First-principles data

When S (P3221) (+0.75% biaxial strain in the (0001) plane) is calculated with PBEsol+D3 (remark: without LO-TO splitting), the top optical phonon is 489 cm-1. When unstrained S (Fddd) is measured, the highest zone-centre phonon is 477 cm⁻¹ (the highest of the modes with A_g symmetry, below 20 K, by vibrational spectroscopy). We ran r²SCAN on hcp Y (P6_3/mmc, No. 194) (+1.5% uniaxial strain along [11-20], other dimensions held) (remark: without LO-TO splitting) and found that its top optical phonon is 159 cm-1. We ran r²SCAN on rock salt InSb (+0.5% biaxial strain in the (001) plane) (remark: without LO-TO splitting) and found that its top optical phonon is 105 cm-1. Experimentally, unstrained InSb (zincblende, F-43m) has a highest zone-centre phonon of 179.6 cm⁻¹ (300 K, polarized micro-Raman). When indium gallium phosphide (InGaP2) (P3m1, No. 156) (+0.8% biaxial strain in the (0001) plane) is calculated with PBEsol (remark: without LO-TO splitting), the top optical phonon is 349 cm-1. Experimentally, unstrained InGaP2 (alloy, F-43m) has a highest zone-centre phonon of 372 cm⁻¹ (infrared transmission).